Computed values

Formula  Space group  System  lab value  Method  Remark  Result
cubic europium monoxide (EuO)  Fm3̄m, no. 225  -0.5% [111] uniaxial strain  unstrained EuO (Fm-3m): volume = 17.01 Å³/atom (diffraction)  MACE-MPA-0 (machine-learned potential)  -  volume 16.4 Å³ per atom
BiSb₃Te₆  -  nanosheet  -  LDA  -  electron affinity 3.92 eV
orthorhombic ordered W₀.₇₅Mo₀.₂₅O₃  Pmm2, no. 25  -  -  r2SCAN  without LO-TO splitting  highest zone-center phonon frequency 1046 cm⁻¹
rhombohedral CuGaInO₄  R3m, no. 160  +0.75% [112̄0] uniaxial strain  -  PBEsol  -  net magnetic moment 0.14 μB per atom
trigonal Zn₄CdMgO₆  P3m1, no. 156  -  -  HSE06@PBE  -  calculated smallest direct gap 1.737 eV
trigonal Zr₃HfSSe₇  P3m1, no. 156  -  -  LDA  -  calculated band gap 0.00 eV
orthorhombic ordered Sn₀.₁₂₅Si₀.₃₇₅Ge₀.₅  Pmm2, no. 25  under biaxial strain of -1% in the (001) plane  -  PBE0@PBE  -  calculated band gap 1.34 eV
orthorhombic CaSrAsI  Pmm2, no. 25  under biaxial strain of -0.5% in the (001) plane  -  r2SCAN  -  volume 44.6 Å³ per atom